First-principles data

Q: What does DFT-PBEsol give for Mn<sub>2</sub>N [Pnnm]?
A: The calculated bandgap is 0.00 eV.

Q: What does PBE0 give for AlSe [I4/mmm]?
A: The calculated bandgap is 1.39 eV.

Task: estimate the rSCAN result for Cr<sub>4</sub>AlGa [P4/mmm] (1/1 superlattice).
Answer: calculated bandgap 0.00 eV

Q: What does DFT-r2SCAN give for NiCu<sub>3</sub> [I4/mmm]?
A: The calculated bandgap is 0.00 eV.
In the lab, Cu0.75Ni0.25 (alloy, Fm-3m) shows a band gap of 0 eV (metallic, no gap).

Task: estimate the DFT-PBEsol result for BaLiCuO2 [P-4m2] (2 + 2 superlattice).
Answer: calculated bandgap 1.95 eV

Q: What does DFT-HSE06 give for ZnCd5SeSTe4 [#156] (superlattice with a 1 + 1 repeat)?
A: The calculated bandgap is 1.14 eV.

Task: estimate the DFT-r2SCAN result for TaCoIr [Pmma] (2/2 superlattice).
Answer: calculated bandgap 0.00 eV

Task: estimate the DFT-HSE06 result for GeHfO3 [R3m].
Answer: calculated bandgap 4.76 eV

Task: estimate the PBE0 result for Al2Te3 [I41md].
Answer: calculated bandgap 3.10 eV
In experiments on Al2Te3 (phase not stated), the band gap is 2.5 eV.

Q: What does DFT-PBEsol give for Ni<sub>3</sub>Au [C2/m]?
A: The calculated bandgap is 0.00 eV.

Q: What does DFT-PBEsol give for Co<sub>2</sub>CuAl<sub>3</sub> [Cmmm]?
A: The calculated bandgap is 0.00 eV.

Task: estimate the PBEsol+DMFT result for Ni5CuIn2 [R-3m].
Answer: calculated bandgap 0.00 eV

Task: estimate the GW (G0W0@r2SCAN) result for In<sub>3</sub>Ga<sub>3</sub>P<sub>4</sub>As<sub>2</sub> [C222] (1/1 superlattice).
Answer: calculated bandgap 1.43 eV

Task: estimate the PBEsol+DMFT result for RhPt<sub>2</sub>AlGa [Cmmm] (1/1 superlattice).
Answer: calculated bandgap 0.00 eV

Q: What does DFT-r2SCAN give for GeAsSe [C2/m]?
A: The calculated bandgap is 0.68 eV.

Task: estimate the AM05 result for HfFe<sub>2</sub>Al [Fm-3m].
Answer: calculated bandgap 0.00 eV

Q: What does PBEsol+DMFT give for D019 Ti<sub>3</sub>Sn?
A: The calculated bandgap is 0.00 eV.

Task: estimate the r2SCAN+SOC result for NbMo<sub>2</sub> [P-3m1].
Answer: calculated bandgap 0.00 eV

Q: What does DFT-PBEsol give for ScCu<sub>4</sub>Sn [F-43m]?
A: The calculated bandgap is 0.00 eV.

Task: estimate the SCAN result for Sr4CaCdN2Bi2 [P4/mmm] (2 + 2 superlattice).
Answer: calculated bandgap 0.00 eV

Task: estimate the PBEsol+DMFT result for Ca<sub>2</sub>Co<sub>3</sub>Pb [R-3m].
Answer: calculated bandgap 0.00 eV

Q: What does r2SCANh give for Ba<sub>3</sub>GeO [Pm-3m]?
A: The calculated bandgap is 0.20 eV.
Experimentally, Ba3GeO (orthorhombic inverse perovskite, Pnma) has a band gap of 0.58 eV (ceramic, 300 K, diffuse reflectance).

Task: estimate the TASK result for ZnCdGa<sub>2</sub>O<sub>5</sub> [R3m] (2/2 superlattice).
Answer: calculated bandgap 0.67 eV

Task: estimate the HSE06+D3(BJ) result for a sheet of TaSe2 (two layers, parallel, Se over Ta).
Answer: calculated bandgap 0.00 eV

Task: estimate the DFT-r2SCAN result for LiCaCl<sub>3</sub> [R3c].
Answer: calculated bandgap 6.59 eV

Task: estimate the PBE0 result for stannite Cu<sub>2</sub>CdGeS<sub>4</sub>.
Answer: calculated bandgap 2.37 eV
In experiments on Cu2CdGeS4 (orthorhombic, Pmn21), the band gap is 2.05 eV.

Task: estimate the DFT-HSE06 result for Sc2Ru3Co [R-3m].
Answer: calculated bandgap 0.00 eV

Task: estimate the r2SCAN+SOC result for TaTiW<sub>2</sub> [P4/mmm] (1/1 superlattice).
Answer: calculated bandgap 0.00 eV

Task: estimate the DFT-r2SCAN result for Cs<sub>2</sub>Al<sub>2</sub>BiAsH<sub>2</sub> [P3m1] (1/1 superlattice).
Answer: calculated bandgap 0.35 eV

Task: estimate the DFT-HSE06 result for CaPd2SiP [I4mm].
Answer: calculated bandgap 0.00 eV

Q: What does DFT-PBEsol give for LaPdAlGa [C2/m] (2/2 superlattice)?
A: The calculated bandgap is 0.00 eV.

Q: What does AM05 give for Sc2AgMg [Cmcm]?
A: The calculated bandgap is 0.00 eV.